Simulation summary

[PBEsol] CrB-type MnB: magnetization M = 0.87 μ_B/atom; vs experimental value: saturation moment per atom 0.77 μB (10 K, vibrating-sample magnetometry)
[PBEsol] ordered In0.5Ga0.5N [P3m1]: lattice parameter a = 3.354 angstrom, lattice constant c = 11.00 angstrom, ρ = 6.589 g/cm3, mean distance to the closest neighbouring atom = 2.010 angstrom
[PBE] Pb2MnS3 [C2/m], biaxially strained by +1.6% in the (100) plane: magnetization M = 0.00 μ_B/atom
[r2SCAN] GaAlPSb [Pmm2]: polycrystalline transverse sound velocity = 3.143 km s⁻¹, Debye temperature Θ_D from the average sound velocity = 357.3 K
[PBE] tetragonal HfO2, biaxially strained by -3% in the (110) plane (remark: without LO-TO splitting): highest optical phonon frequency at Γ = 688 1/cm; vs experimental value: unstrained HfO2 (monoclinic, P21/c): highest zone-centre phonon 774 cm⁻¹ (highest Raman-active mode, Raman spectroscopy)
[PBEsol] RhCo3Pt [R3m], +0.8% biaxial strain in the (0001) plane: near-Fermi-level density of states (DOS, window half-width ≈ 0.2 eV) = 1.284 states/eV per atom, near-E_F spin polarization = -32.15 %, max. atomic spin moment m_s = 1.786 Bohr magnetons, elastic strain energy = 2.396 meV/atom, average in-plane stress (tensile positive) = 4.124 GPa
[SCAN] In2TeP [Imma]: computed energy band gap = 0.00 eV
[PBEsol] ordered Si0.875Ge0.125 [Cm] (remark: doubtful: the gap is so narrow that the bands may be inverted): directional harmonic mean hole mass ⟨1/m_h*⟩⁻¹ = 0.241 mₑ
[PET-OMat-S (machine-learned potential)] ordered ZnS0.2Te0.8 [R3m] (remark: without LO-TO splitting): highest optical phonon frequency at Γ = 288 1/cm
[rev-vdW-DF2] ordered In0.6Ga0.4P0.4As0.6 [R3m], at 1 gigapascals: average volume per atom = 25.6 Å3/atom
[SevenNet-0 (machine-learned potential)] wolframite-type MnWO4, biaxially strained by +3% in the (100) plane: average volume per atom = 12.5 Å3/atom; vs experimental value: unstrained MnWO4 (P2/c): volume 11.53 Å³/atom (diffraction)
[GFN1-xTB (tight binding)] β-Si3N4 [P6_3/m], at 15 gigapascals: computed smallest valence-to-conduction band gap at the same k-point = 5.641 eV; vs experimental value: Si3N4 (c (cubic), Fd-3m) at ambient pressure: band gap 4.8 eV
[LDA] NbVP2 [Imm2]: Fermi velocity averaged over the Fermi surface = 2.471 10⁵ m/s
[PET-OMat-S+D3(BJ) (machine-learned potential)] Pb2Zn3P2O2 [I4/mmm], -3.6% strain applied along the [100] axis: elastic strain energy = 7.539 meV/atom, σ (uniaxial, tension positive) = -4.185 GPa
[EAM (force field)] Fe2Pd3Ag3 [P4mm]: modulus of rigidity (Hill average) = 49.02 GPa, Young's modulus E in the Hill approximation = 132.0 GPa, second-order elastic constant C11 = 184.5 GPa, second-order elastic constant C12 = 126.0 GPa, second-order elastic constant C13 = 123.4 GPa, second-order elastic constant C33 = 177.4 GPa
[WC] Tl4V2O7 [P-3m1] (remark: doubtful: it includes the strain energy of another functional's geometry): heat of formation = -1.69 eV atom⁻¹